MACE-MPA-0 (machine-learned potential) gives Hf3Cr2C2N3 (space group R3m) a softest optical mode frequency at q = 0 (negative if unstable) of -59.54 1/cm. LDA predicts that HfPtSSe3 (space group Cm) has a cell volume per atom of 20.8 Å^3/atom. PBEsol gives YOF (space group P6_3/mmc) (remark: doubtful) a directionally averaged hole effective mass (harmonic mean) of 3.117 mₑ. HSE03 predicts that MnCo2Pt9 (space group P4/mmm) has a density of electronic states g(E) within roughly 0.4 eV on either side of the Fermi level of 0.597 states/eV per atom, a spin polarisation of the electronic states near the Fermi level of -3.92 % and a maximum site-projected spin moment of 4.337 μ_B. M06-SX gives HfIr6Sn (space group P4/mmm) a calculated VBM–CBM gap of 0.00 eV. r2SCAN gives MgRuGa (space group Amm2) a formation energy per atom of -0.26 eV per atom. PET-OMat-S (machine-learned potential) gives InGa3As2Sb2 (space group Pmm2) an elastic Debye temperature θD of 252.5 K. MACE-MPA-0 (machine-learned potential) gives MgSb4O8 (space group P-1) (remark: without LO-TO splitting) a top zone-centre optical mode of 627 1/cm. r²SCAN+D3(BJ) gives SiSe2 (space group P-3m1) ([11-20] axis strained uniaxially by -2%) a calculated direct gap Eg,dir of 1.476 eV. WC predicts that PtNi3Si2 (space group P-6m2) (pressurized to 1.5 GPa) has a density of electronic states g(E) within roughly 0.2 eV on either side of the Fermi level of 0.558 states/eV per atom. PET-OMat-S (machine-learned potential) predicts that Cs2HfCl4Br2 (space group C2/m) (remark: without LO-TO splitting) has a top zone-centre optical mode of 297 1/cm. HSE12 gives SrNi2Sb2 (space group I4/mmm) a density of electronic states g(E) within roughly 0.2 eV on either side of the Fermi level of 0.300 states/eV per atom. PBEsol predicts that KAg2PCl6 (space group R3) (+1% biaxial strain in the (0001) plane) has a cell volume per atom of 27.0 Å^3/atom. TASK predicts that LaBi2O4Cl (space group P4/mmm) (+1% biaxial strain in the (001) plane) has an E_onset (α = 10 μm⁻¹) of 4.425 eV, a R at 589 nm of 13.61 %, a RI at 589 nm of 2.169, an optical extinction coefficient at a wavelength of 589 nm of 0.000, a RI at 193 nm of 2.646 and an optical extinction coefficient at a wavelength of 193 nm of 0.931. PBEsol predicts that Co3CuAl2 (space group P3m1) (pressurized to 4.5 GPa) has a magnetic moment per atom of 0.57 Bohr magnetons per atom. r2SCAN predicts that D022 VPt3 (space group I4/mmm) has a mass density of 17.88 g cm⁻³, an average distance from each atom to its closest neighbor of 2.733 angstrom, an a of 3.865 angstrom, a unit-cell parameter c of 7.911 angstrom and an average Pt-site bond length (12 nearest neighbors) of 2.754 angstrom. Measurements on it find a = 3.861, c = 7.824 Å (diffraction). r²SCAN+rVV10 predicts that ZrTaSTe3 (space group P3m1) ((0001) in-plane biaxial strain of +1.5%) has a density of electronic states g(E) within roughly 0.2 eV on either side of the Fermi level of 0.615 states/eV per atom. LDA predicts that Mn3N2 (space group I4/mmm) (remark: not the ground state) has a density of electronic states g(E) within roughly 0.2 eV on either side of the Fermi level of 0.802 states/eV per atom, a spin polarisation of the electronic states near the Fermi level of -12.86 % and a maximum site-projected spin moment of 2.679 μ_B. When Mn3N2 (I4/mmm) is measured, the ordered moment is 3.4 μB (for Mn, 11 K, neutron powder diffraction). GW (G0W0@PBEsol) gives CaTiO3 (space group P4mm) a calculated direct gap Eg,dir of 4.761 eV. In experiments on CaTiO3 (orthorhombic perovskite, Pnma), the smallest direct gap is 3.5 eV (Gamma-Gamma, approximate). mTASK gives Pb4CdTe5 (space group I4/mmm) a calculated direct gap Eg,dir of 1.554 eV. r²SCAN+SOC predicts that Lu5Cu4Al (space group P4/mmm) has a density of electronic states g(E) within roughly 0.2 eV on either side of the Fermi level of 0.531 states/eV per atom. r²SCAN+rVV10 gives Hf2SnSSe5 (space group P3m1) ((0001) in-plane biaxial strain of -2%) a directionally averaged hole effective mass (harmonic mean) of 0.278 mₑ. RS-DDH gives GeAt2 (space group P6_3mc) (at the lattice parameters of SnAt2) a calculated direct gap Eg,dir of 2.113 eV. PET-OMat-S (machine-learned potential) predicts that Au4In3Sn3 (space group P3m1) has a GH of 17.81 GPa, a Young's modulus (Voigt–Reuss–Hill average) of 48.66 GPa, an elastic stiffness constant C11 of 76.05 GPa, an elastic stiffness constant C12 of 49.04 GPa, an elastic stiffness constant C13 of 47.36 GPa and an elastic stiffness constant C33 of 113.7 GPa. MS-PBEl predicts that CuPtO3 (space group R-3) has a density of electronic states g(E) within roughly 0.2 eV on either side of the Fermi level of 0.803 states/eV per atom. HLE17 gives K2ScTlCl6 (space group R3) (R3 order with 80% unlike pairs) a calculated VBM–CBM gap of 3.63 eV. TASK gives LiRuBi2O6 (space group R3) (remark: not the ground state) a calculated VBM–CBM gap of 0.66 eV. DD-r²SCANH predicts that NaNbWO6 (space group P-42_1m) has a calculated VBM–CBM gap of 4.53 eV. vdW-DF-cx predicts that Pt4SiGe3 (space group Pmm2) (at the lattice parameters of Sn4SiGe3) has a calculated VBM–CBM gap of 0.00 eV. HSE06+D3 gives C34H44 (space group P-1) (pressurized to 1 GPa) a calculated VBM–CBM gap of 2.15 eV. PBEsol gives KAuCl4 (space group C2/c) (remark: doubtful) a conduction-band effective mass of 3.81 mₑ. rev-vdW-DF2 predicts that NbZrSTe3 (space group P3m1) has a density of electronic states g(E) within roughly 0.2 eV on either side of the Fermi level of 0.730 states/eV per atom.